r²SCAN predicts that zinc(II) oxide (ZnO) has an a of 3.235 angstrom and a unit-cell parameter c of 5.212 angstrom. When it is measured, a = 3.249, c = 5.206 Å (wurtzite, 298 K, time-of-flight neutron powder diffraction).
r²SCAN gives VWAl (space group P3m1) an a of 4.355 angstrom, a unit-cell parameter c of 2.683 angstrom, a mass density of 9.866 g/cm3, a mean NN distance of 2.638 angstrom and a closest atom–atom distance of 2.616 angstrom.
r²SCAN gives intermetallic Pd$_{3}$Cd (space group Pm$\bar{3}$m, No. 221) an a of 3.997 angstrom, a mass density of 11.23 g/cm3, a mean NN distance of 2.826 angstrom and a mean interatomic distance between cadmium and its 12 nearest neighbouring atoms of 2.826 angstrom.
GGA-PBEsol predicts that hcp palladium (space group P6$_{3}$/mmc, No. 194) has an a of 2.719 angstrom, a unit-cell parameter c of 4.559 angstrom, a mass density of 12.10 g/cm3, a mean NN distance of 2.719 angstrom and a mean interatomic distance between palladium and its 12 nearest neighbouring atoms of 2.744 angstrom. Experimentally, Pd (Fm-3m) has a density of 12 g/cm³ (at STP).
r²SCAN gives Cu$_{\mathrm{Fe}}$ (site 2 of 2) in intermetallic MnFe$_{4}$Ni$_{15}$ (space group P4/mmm, No. 123) (with 12.5% copper) an a of 3.522 angstrom, a unit-cell parameter c of 17.56 angstrom, a mean distance between the dopant and its 12 nearest neighbours of 2.488 angstrom and a change in average atomic volume of -0.141 %.
r²SCAN predicts that Sb$_{\mathrm{Zr}}$ in AlB2-type zirconium diboride (space group P6/mmm, No. 191) (on 1 of 8 sublattice sites) has an a of 3.159 angstrom, a unit-cell parameter c of 3.645 angstrom, a mean distance between the dopant and its 12 nearest neighbours of 2.632 angstrom and a change in average atomic volume of 2.092 %.
r²SCAN+D3(BJ) gives V3Te2 (space group Fmmm) an a of 4.622 angstrom, a cell length b of 4.623 angstrom, a unit-cell parameter c of 17.72 angstrom, a mass density of 7.159 g/cm3, a mean NN distance of 2.669 angstrom and a mean interatomic distance between tellurium and its 5 nearest neighbouring atoms of 2.764 angstrom.
HSE predicts that As$_{\mathrm{Sb}}$ in Cs$_{2}$PbSbH (space group P2$_{1}$/m, No. 11) (on 1 of 8 sublattice sites) has an a of 7.623 angstrom, a cell length b of 4.635 angstrom, a unit-cell parameter c of 11.60 angstrom, a mean distance between the dopant and its 2 nearest neighbours of 2.813 angstrom and a change in average atomic volume of -1.067 %.